DFT results

When the (001) surface plane of tetragonal ordered Sc0.8In0.2N (space group I4/m) (4.5 Å film) is calculated with GGA-PBE, the E_vac − E_CBM is 2.4 eV. When orthorhombic In3PAsSb (space group Imm2) is calculated with GGA-PBEsol, the unit cell dimension a is 4.363 Å, the length of lattice vector b is 4.364 Å, the c is 18.45 Å, the calculated density is 5.409 g/cm3, the mean nearest-neighbor separation is 2.640 Å and the minimum atomic pair distance r_min is 2.589 Å. When a film with its surfaces parallel to the (110) planes of hafnium tin sulfide HfSnS4 (about 8 Å thick ({100} on the underlying cubic axes)) is calculated with r²SCAN, the computed minimum direct band gap is 1.224 eV. We ran r²SCAN+D4 on the (11-20) surface of wurtzite GaSb (space group P63mc) (10.8 Å film) and found that its computed minimum direct band gap is 1.333 eV. Measurements on GaSb (P63mc) find a band gap of 0.84 eV (nanostructure, monochromated valence EELS onset). When the (010) surface plane of monoclinic Ag2CuSn intermetallic (space group P2_1/m) (9.1 Å film) is calculated with optB86b-vdW (remark: doubtful: it includes the strain energy of another functional's geometry), the specific surface energy is 0.9 J m-2. We ran r²SCAN+D4 on the (10-10) surface of delafossite LaCuO2 (space group R-3m) (7.8 Å film) and found that its E_vac − E_F is 3.7 eV. We ran vdW-DF-cx on a Br-for-S substitution (8-fold site) in tetragonal potassium copper sulfide KCu4S3 (space group P4/mmm) (1 in 12) (remark: doubtful) and found that its density of states within about 0.4 eV of the Fermi energy is 0.326 states/eV per atom. When the (11-20) surface of ScZnInO4 (space group R3m) (6.8 Å film) is calculated with GGA-PBEsol, the E_vac − E_CBM is 3.6 eV.